* InGaPAs (Pmm2, orthorhombic), +1.2% axial strain in the [010] direction: PBE unit-cell parameter a 4.111 Å, length of lattice vector b 4.188 Å, lattice parameter c 5.848 Å, theoretical density 4.791 g/cm^3, average nearest-neighbor distance 2.491 Å, shortest As–X distance (X in the first shell) 2.508 Å
* B1 BaS: PET-OMAD-S (machine-learned potential) (remark: without LO-TO splitting) maximum zone-center phonon frequency (no LO-TO splitting) 143 cm^-1 [experiment: highest zone-centre phonon = 150 cm⁻¹ (infrared reflection TO mode)]
* ZrSi3O8 (P2/m): LDA avg. NN distance at the Si site (6 neighbors) 1.802 Å
* Heusler Rh2CuSn (Fm-3m), +3.6% biaxial strain in the (001) plane: PBEsol DOS within ~0.2 eV of EF 0.376 states/eV per atom, average electron speed at the Fermi level 5.432 10⁵ m/s, strain energy 22.54 meV per atom, average in-plane stress (tensile positive) 7.246 GPa
* ordered Sn₀.₅Ge₀.₅O₂ (Cmmm, orthorhombic): rigid-ion Morse (force field) K0 247 GPa
* Ti2W2AlC3 (P3m1): PBE volume 12 A^3/atom
* CuBiO₂ (P4mm, tetragonal), pressurized to 2 GPa: PBE DOS within ~0.2 eV of EF 0.195 states/eV per atom, average electron speed at the Fermi level 5.121 10⁵ m/s
* NaLiAsPN₄ (I4̄, tetragonal): PET-OMAD-S (machine-learned potential) softest optical mode frequency at q = 0 (negative if unstable) 168.3 cm^-1
* NbGeCSi (P3m1): PET-OMAD-S (machine-learned potential) volume 16 A^3/atom
* Ti₃ReS₈ (P6̄m2, hexagonal): optB86b-vdW (remark: doubtful: it includes the strain energy of another functional's geometry) ΔHf -1.1 eV per atom
* Ga2AlAs3 (P3m1), -0.8% biaxial strain in the (10-10) plane: PBE softest optical mode frequency at q = 0 (negative if unstable) 54.12 cm^-1
* ordered Ge₀.₃Si₀.₇ (Imm2, orthorhombic), -1.5% (001) biaxial strain: HSE06@PBE calculated E_gap 0.8 eV [experiment: Ge0.3Si0.7 (alloy, amorphous): optical gap = 1.5 eV (film, hydrogenated (a-SiGe:H), Tauc plot)]
* La₇Ni₃ (P6₃mc, hexagonal): PET-OMat-S (machine-learned potential) volume 28 A^3/atom [experiment: volume = 28.83 Å³/atom (diffraction)]
* NbAg₃ (Pm3̄m, cubic): PBE softest optical mode frequency at q = 0 (negative if unstable) 63.32 cm^-1
* ordered Sc₀.₅Ga₀.₅N (R3̄m, rhombohedral): r²SCAN (remark: without LO-TO splitting) maximum zone-center phonon frequency (no LO-TO splitting) 659 cm^-1
* ZrO2 (P42/nmc), +2.4% uniaxial strain along [001], other dimensions held: PBEsol average nearest-neighbor distance 2.069 Å, shortest Zr–X distance (X in the first shell) 2.069 Å, largest Zr–ligand distance in the first coordination shell 2.069 Å